Simulation summary

## Ta5Cr in P4/mmm
GGA-PBEsol results
average volume per atom: 16.6 Å³ per atom

## Hf2SSe2Te in P3m1
HSE06 results
theoretical band-gap energy: 0.00 eV

## Be1 Cs2 P2 Rb2 in R-3m, No. 166
HSE06 results
theoretical band-gap energy: 1.54 eV

## Ag1 La1 N1 in P4/nmm, No. 129
HISS results
lowest zone-center optical phonon frequency (negative if imaginary): 77.07 cm-1

## KAlS2 in R-3m
SOGGA results
Debye temperature ΘD from the average sound velocity: 446.7 K

## Al5 P4 Sb1 in Imm2, No. 44, fixed Ga5P4Sb cell
GFN1-xTB (tight binding) results
remark: without LO-TO splitting
highest-frequency Γ mode without LO–TO splitting: 377 cm-1

## Ca1 Ir1 Sn1 in P4/nmm, No. 129
HSE06 results
remark: without LO-TO splitting
highest-frequency Γ mode without LO–TO splitting: 208 cm-1

## 3C-aluminum nitride, (001) biaxial strain, ε = -3%
MEAM (force field) results
average volume per atom: 10.2 Å³ per atom
experiment: unstrained AlN (P63mc): volume = 10.43 Å³/atom (diffraction)

## B1 Sc1 Se3 in R-3c, No. 167
GGA-PBEsol results
single-crystal elastic constant C13: 45.64 GPa
single-crystal elastic constant C33: 69.37 GPa
single-crystal elastic constant C44: 30.55 GPa
ν (Hill average): 0.308
vL (polycrystal): 4.792 km s⁻¹
polycrystalline transverse sound velocity: 2.525 km s⁻¹

## Sc6Al2CN in Fm-3m, -2.4% uniaxial strain along [111]
PET-OMAD-S (machine-learned potential) results
average volume per atom: 17.0 Å³ per atom

## Ba3 O8 Ta2 in R-3m, No. 166
optB88-vdW results
theoretical band-gap energy: 4.53 eV

## Cd1 Hg2 Se5 Zn2 in I-4m2, No. 119, (001) biaxial strain, ε = +2%
CAM-B3LYP results
theoretical band-gap energy: 3.18 eV

## Mg2 Pd2 Sn1 in Immm, No. 71, fixed Mg2Pd2Ga cell
PET-OMat-S (machine-learned potential) results
remark: without LO-TO splitting
highest-frequency Γ mode without LO–TO splitting: 290 cm-1

## Be1 S5 Zn4 in I-4m2, No. 119
PET-MAD-S 1.6 (machine-learned potential) results
lowest zone-center optical phonon frequency (negative if imaginary): 73.52 cm-1
average lattice thermal conductivity at room temperature: 22.30 W/(m K)
in-plane (⊥ c) lattice thermal conductivity at room temperature: 25.04 W/(m K)
average lattice thermal conductivity of the isotopically pure crystal at room temperature: 23.73 W/(m K)

## Mg1 O6 Sc2 Sn1 in R3, No. 146, at 12 gigapascals
r²SCAN results
average volume per atom: 10.8 Å³ per atom

## NaCl-type strontium oxide, (001) biaxial strain, ε = +1.6%
HSE06 results
theoretical band-gap energy: 4.67 eV
experiment: unstrained SrO (Fm-3m): band gap = 5.8 eV

## FePd (iron palladium) in I41/amd, No. 141, (001) biaxial strain, ε = +1%
GGA-PBEsol results
DOS near EF (about ±0.2 eV): 1.039 states/eV per atom
average vF: 2.855 10⁵ m/s
DOS spin polarization near EF: -73.05 %
maximum spin magnetic moment on a single atom: 2.955 μ_B
elastic strain energy: 1.900 meV/atom
average in-plane stress (tensile positive): 2.139 GPa
experiment: unstrained FePd (CuAu type, P4/mmm): ordered moment = 2.9 μB (for Fe, ordered state)

## Al1 In1 S2 in C2/c, No. 15
GGA-PBEsol results
ΔEf: -0.81 eV atom⁻¹

## Be1 Cd1 Se1 Te1 in Pmm2, No. 25, under uniaxial strain of +1.5% in the [001] direction
GGA-PBEsol results
remark: doubtful
static dielectric constant: 10.9

## Sn2 Te3 in R-3m, No. 166
r2SCAN+rVV10 results
lowest zone-center optical phonon frequency (negative if imaginary): 40.24 cm-1

## Ge1 Pb1 Se2 Sn2 Te2 in Pm, No. 6, (001) biaxial strain, ε = -0.8%
rVV10 results
average volume per atom: 30.7 Å³ per atom

## Cd1 Mg5 O6 in P-6m2, No. 187
LDA+U results
average volume per atom: 11.6 Å³ per atom

## ZnInGaTe2Se2 in C2
PBEsol+U+D3(BJ)-ATM results
bulk modulus B: 40 GPa

## Mg1 O8 S2 Sr1 in R-3, No. 148, (0001) biaxial strain, ε = +3%
HSE06 results
lowest zone-center optical phonon frequency (negative if imaginary): 59.35 cm-1